According to GFN1-xTB (tight binding), Sn2Si6CGe7 (space group P3m1) has a lowest optical phonon at the zone centre (negative if imaginary) of -176.3 cm⁻¹.
According to LDA, LiSbSe2 (space group Cm) (biaxial ε_∥ = -3%, (001) plane) has a lattice constant a of 5.448 Å, a lattice constant b of 5.446 Å, a lattice constant c of 5.756 Å, a density of 5.575 g/cm³, a mean distance to the nearest neighbour of 2.606 Å and a shortest distance from Sb to its first shell of neighbours of 2.535 Å.
At the optB88-vdW level, PbSiGe2 (space group P3m1) shows a density of states within about 0.2 eV of the Fermi level of 0.182 states/eV per atom.
According to MACE-MPA-0 (machine-learned potential), L12 NaPb3 has a longitudinal speed of sound in a polycrystal of 2.352 km/s, a transverse speed of sound in a polycrystal of 1.163 km/s and an elastic Debye temperature of 125.3 K.
According to PBE, Y2Sc2Al3N7 (space group R-3m) (+5.4% shear deformation between [1-100] and [0001]) has an energy relative to the unstrained cell of 12.29 meV/atom and a shear stress of 6.540 GPa.
At the PET-OMAD-S (machine-learned potential) level, Al2PAs (space group R3m) shows a bulk modulus of 76 GPa.
At the PBEsol level, ZrSi2C3 (space group P63mc) shows a lowest optical phonon at the zone centre (negative if imaginary) of -46.76 cm⁻¹.
According to PBEsol, huntite-type YSc3B4O12 has a computed band gap of 4.57 eV.
At the SevenNet-0 (machine-learned potential) level, HfSnZr2O6Te2 (space group Fmm2) shows a formation energy of -2.34 eV per atom.
At the vdW-DF2 level, rocksalt PbSe (1 GPa) shows a computed smallest direct gap of 0.757 eV. When PbSe (rocksalt, Fm-3m) at ambient pressure is measured, the smallest direct gap is 0.29 eV (300 K, direct).
According to PBE, β-K2Hg3Ge2S8 (+1.12% shear deformation between [001] and [010]) has a mean distance to the nearest neighbour of 2.413 Å, a shortest distance from Ge to its first shell of neighbours of 2.189 Å and a longest distance from Ge to its first shell of neighbours of 2.283 Å.
At the r2SCAN level, HfZr4O10 (space group R-3m) (at 10 GPa) shows a hole mass (harmonic mean over directions) of 0.713 m_e.
According to PBEsol, CdZnSSe (space group R3m) (-0.5% biaxial strain in the (0001) plane) (remark: without LO-TO splitting) has a highest zone-center phonon frequency of 277 cm⁻¹.
According to LDA, a sheet of Mo2SeS3 (+0.8% biaxial strain in its plane) has an energy relative to the unstrained cell of 1.650 meV/atom and a mean in-plane stress, positive in tension of 1.336 N/m.
According to PET-OMAD-S (machine-learned potential), rocksalt NbC has a bulk modulus of 265 GPa. Experiment gives it a bulk modulus of 311 GPa (NaCl type).
According to MACE-MPA-0 (machine-learned potential), GeBiSbTe4 (space group I-4m2) has a lowest optical phonon at the zone centre (negative if imaginary) of -93.24 cm⁻¹.
According to PET-MAD-S 1.6 (machine-learned potential), HfZrSiGeO8 (space group I-4m2) (+3.6% biaxial strain in the (001) plane) has a volume of 11.9 Å³ per atom.
At the r2SCAN level, LuGe2TaO6 (space group Fm-3m) shows a mean electron effective mass of 0.29 electron masses.
At the PBE level, LaNiGeSi (space group Pnma) shows a largest spin moment on one atom of 0.000 μB.
According to PBE, In6AlBN2P6 (space group Imm2) (+0.75% uniaxial strain parallel to [010]) has an energy relative to the unstrained cell of 0.385 meV/atom and a uniaxial stress, positive in tension of 0.801 GPa.
At the SCAN level, rocksalt CrN (space group Fm-3m) (remark: not the ground state; doubtful) shows a volume of 9.2 Å³ per atom. Experiment gives it a volume of 8.92 Å³/atom (diffraction).
At the AM05 level, TiAl (space group R-3m) shows a volume of 16.3 Å³ per atom.
According to WC, CdMg3O4 (space group Cm) has a volume of 13.1 Å³ per atom.
According to PBE, Sr2HfSnO6 (space group P4/mmm) has a computed band gap of 2.40 eV.